Computed values

| Crystal | Symmetry | lab value | Theory | Result |
|---|---|---|---|---|
| orthorhombic CrLaOS2 | Pnma, #62 | - | HSE06 hybrid DFT | calculated minimum direct band gap 2.31 eV; calculated Eg (with SOC) 2.05 eV |
| tetragonal Al2CuAsSe2 | I-4m2, #119 | - | HSE06 hybrid DFT | calculated minimum direct band gap 1.83 eV |
| tetragonal RuSrO4 | I41/a, #88 | - | HSE06 hybrid DFT | calculated minimum direct band gap 2.34 eV; calculated Eg (with SOC) 2.20 eV |
| tetragonal CdHgMg2Se4 | I-42m, #121 | - | HSE06 hybrid DFT | calculated minimum direct band gap 1.98 eV; calculated Eg (with SOC) 1.85 eV |
| alpha-quartz SiO2 | P3221 | SiO2 (P42/mnm): optical gap 8.75 eV (single crystal, 290 K, optical absorption threshold) | HSE06 hybrid DFT | calculated minimum direct band gap 8.15 eV |
| rhombohedral MoLa6O12 | R-3, #148 | - | HSE06 hybrid DFT | calculated minimum direct band gap 3.75 eV |
| orthorhombic YInO3 (yttrium indium oxide) | Pnma, #62 | - | HSE06 hybrid DFT | calculated minimum direct band gap 4.34 eV |
| CuAlTeSe | Cc | - | HSE06 hybrid DFT | calculated minimum direct band gap 2.17 eV |